Simulation summary

Crystal, Space group, System, Functional, Volume [Å3/atom], measured
rhombohedral SnGe5Si2, No. 160, -, DFT (PBEsol), 23.5, -
tetragonal AlEuSr2, No. 99, -, HSE06 hybrid DFT, 41.9, -
orthorhombic In3NAs2, No. 44, -, optB88-vdW, 24.7, -
hexagonal GaSc2C, No. 194, -, DFT (PBEsol), 16.8, -
B-vanadium(V) oxide, -, -, r²SCAN+D3(BJ)-ATM, 10.1, V2O5 (Pmmn): volume 12.65 Å³/atom (diffraction)
hexagonal LuCaNaH6, No. 174, at 2.5 GPa, r²SCAN+rVV10, 10.2, -
tetragonal AlInCu2S4, No. 121, -, DFT (PBEsol), 19.3, -
monoclinic Ti4S3O3, No. 5, -, SevenNet-l3i5 (machine-learned potential), 14.4, -
Zr3TiBi2Sb2, P3m1, -, DFT (PBEsol), 24.1, -
In2CCl2, P-3m1, -, DFT (PBEsol), 20.4, -
tetragonal Ni5Pt, No. 123, -, r2SCAN meta-GGA, 11.5, -
orthorhombic nitrogen, No. 63, -, vdW-DF-cx, 17.9, -
tetragonal SrB2C2, No. 140, -, PET-OMAD-S (machine-learned potential), 11.6, -
rhombohedral Ge5SSe3Te, No. 160, at 1.5 GPa, HSE06 hybrid DFT, 22.7, -
triclinic Sc2Hg2Cu2TeS5, No. 1, -, r²SCAN+SOC, 23.8, -
rhombohedral Al4Ta, No. 166, -, r2SCAN meta-GGA, 16.6, -